Computed values

r2SCAN gives RbSbTeO<sub>6</sub> (space group Imma) a volume of 14.6 Å³ per atom.
r²SCAN+U+rVV10 gives Cu<sub>2</sub>CoTeO<sub>6</sub> (space group Ibca) a formation energy of -1.08 eV per atom.
r²SCAN+U predicts that Bi2Fe2Al2O9 (space group Pbam) has a formation energy of -2.15 eV per atom.
r²SCAN+rVV10 predicts that CuMgInTe<sub>3</sub> (space group Cm) has a volume of 31.0 Å³ per atom.
AMSET without the carriers' screening of phonons (r²SCAN's bands fitted to HSE06's, with spin-orbit coupling) gives Cd3ZnSe4 (space group P-43m) a share of polar phonons in the pure crystal's scattering of electrons at 600 K of 96 %, a ratio of the best axis's peak power factor with electrons at 600 K by AMSET to the worst axis's at that doping of 1.0, a peak power factor with electrons at 600 K by AMSET along the best axis of 3.9 μW/(cm K²), a conductivity with 10¹⁹ electrons per cm³ at 600 K by AMSET of 192 S/cm and a mobility with 10¹⁹ electrons per cm³ at 600 K by AMSET of 120 cm²/(V s).
r²SCAN+rVV10 gives Sr<sub>5</sub>In<sub>2</sub>Bi<sub>6</sub> (space group Pbam) a volume of 35.5 Å³ per atom.
r²SCANh gives Hg<sub>4</sub>TeS<sub>3</sub> (space group Pmn2<sub>1</sub>) a calculated band gap of 0.23 eV.
r2SCAN gives the (101) surface of SrNi2P4 (space group Fddd) (no spin) a work function of 4.12 eV.
r2SCAN gives Mn<sub>2</sub>Rh (space group Cmcm) a shear modulus of 80 GPa and a Young's modulus of 200 GPa.
r2SCAN predicts that Ho<sub>2</sub>Rh<sub>6</sub>B (space group Fm-3m) has a bulk modulus of 196 GPa.
PBEsol predicts that Ga<sub>4</sub>Te (space group I4/m) has a volume of 20.7 Å³ per atom.
r2SCAN gives CdGa<sub>10</sub>O<sub>16</sub> (space group R3m) a volume of 10.7 Å³ per atom.
Experiment gives TbCo4Ga (alloy, P6/mmm) a saturation moment per atom of 0.6667 μB (4 K, magnetisation to 9 T). r2SCAN predicts that hexagonal Tb-Co-Ga compound TbCo4Ga (space group P6/mmm) (remark: 4f moments left out) has a net magnetic moment of 0.00 μB per atom.
HSE06 with spin-orbit coupling predicts that Y<sub>2</sub>SeS<sub>2</sub> (space group Pnma) has a band gap by HSE06 with spin-orbit coupling of 1.22 eV, an inversion energy by HSE06 (negative if inverted) of 2.18 eV and a topological band gap by HSE06 of 0.00 eV.
r2SCAN gives Sc<sub>3</sub>Al (space group P6<sub>3</sub>/mmc) a ratio of the second-greatest to the greatest of the three principal plasma energies of 0.94, a share of sunlight that a flat surface absorbs of 46 %, a transmittance of daylight through a film 10 nm thick of 31 %, a plasmonic quality −ε1/ε2 at 633 nm of 0.13, a reflectance at 633 nm of 56 % and a contrast of the reflectance between polarisations at 633 nm of 1 points.
r2SCAN gives ThAuAl<sub>2</sub> (space group Cmcm) a net magnetic moment of 0.00 μB per atom.